crystal  space group  case  functional  result  measured
MgGa2SnN4  Pmm2  -  r²SCANh  absorption edge at α = 10 μm⁻¹ 3.280 eV; 193 nm refractive index 2.614; imaginary part of the refractive index at 193 nm 0.989  -
Cd3HgS4  No. 38  +1.5% isotropic strain within the (010) plane  DD-PBE0  absorption edge at α = 10 μm⁻¹ 2.848 eV; R at 589 nm 19.28 %; 589 nm refractive index 2.513; imaginary part of the refractive index at 589 nm 0.335; 193 nm refractive index 2.094; imaginary part of the refractive index at 193 nm 1.324  -
Cs4BiAsO5  No. 8  cell parameters taken from Cs4BiSbO5  GGA-PBEsol  absorption edge at α = 10 μm⁻¹ 2.757 eV; R at 589 nm 12.67 %; 589 nm refractive index 2.105; imaginary part of the refractive index at 589 nm 0.000; 193 nm refractive index 1.716; imaginary part of the refractive index at 193 nm 0.851  -
alpha-carbon monoxide  -  -1.2% uniaxial strain parallel to [001]  rev-vdW-DF2  absorption edge at α = 10 μm⁻¹ 5.790 eV; R at 589 nm 3.349 %; 589 nm refractive index 1.448; imaginary part of the refractive index at 589 nm 0.000; 193 nm refractive index 1.596; imaginary part of the refractive index at 193 nm 0.325  CO (P213): refractive index = 1.3 (film, at 632.8 nm, 20 K, laser interferometry)
monoclinic yttria  -  -  DD-RSH-CAM  absorption edge at α = 10 μm⁻¹ 7.714 eV; R at 589 nm 9.295 %; 589 nm refractive index 1.877; imaginary part of the refractive index at 589 nm 0.000; 193 nm refractive index 2.153; imaginary part of the refractive index at 193 nm 0.000  refractive index = 1.97 (B, at 589 nm)
Mg3CdS4  P-43m  -  GW (G₀W₀@HSE06)  absorption edge at α = 10 μm⁻¹ 5.275 eV; R at 589 nm 11.24 %; 589 nm refractive index 2.009; imaginary part of the refractive index at 589 nm 0.000; 193 nm refractive index 2.669; imaginary part of the refractive index at 193 nm 0.759  -
HfPtS3Te  No. 156  -  HSE12s  absorption edge at α = 10 μm⁻¹ 1.843 eV; R at 589 nm 42.54 %; 589 nm refractive index 4.204; imaginary part of the refractive index at 589 nm 1.477; 193 nm refractive index 2.708; imaginary part of the refractive index at 193 nm 1.722  -
BaAgPO4  No. 82  -  mBJ  absorption edge at α = 10 μm⁻¹ 6.723 eV; R at 589 nm 4.406 %; 589 nm refractive index 1.531; imaginary part of the refractive index at 589 nm 0.000; 193 nm refractive index 1.753; imaginary part of the refractive index at 193 nm 0.067  -
Nb2S5  No. 62  -  HSE  absorption edge at α = 10 μm⁻¹ 2.122 eV; R at 589 nm 38.77 %; 589 nm refractive index 4.253; imaginary part of the refractive index at 589 nm 0.432; 193 nm refractive index 1.694; imaginary part of the refractive index at 193 nm 1.663  -
Ga6TeSe2S3  No. 156  -  HSE06+D3  absorption edge at α = 10 μm⁻¹ 3.602 eV; R at 589 nm 21.41 %; 589 nm refractive index 2.722; imaginary part of the refractive index at 589 nm 0.030; 193 nm refractive index 2.510; imaginary part of the refractive index at 193 nm 2.420  -
cubic PTO  No. 221  -  GGA-PBEsol  absorption edge at α = 10 μm⁻¹ 2.612 eV; R at 589 nm 29.73 %; 589 nm refractive index 3.398; imaginary part of the refractive index at 589 nm 0.028; 193 nm refractive index 2.519; imaginary part of the refractive index at 193 nm 2.259  PbTiO3 (P4mm): refractive index = 2.668 (ceramic, at 633 nm, 300 K, ellipsometry)
BaCaAl2O5  Cm  on the lattice of SrCaAl2O5  sX-LDA  absorption edge at α = 10 μm⁻¹ 5.137 eV; R at 589 nm 10.30 %; 589 nm refractive index 1.946; imaginary part of the refractive index at 589 nm 0.000; 193 nm refractive index 2.236; imaginary part of the refractive index at 193 nm 0.220  -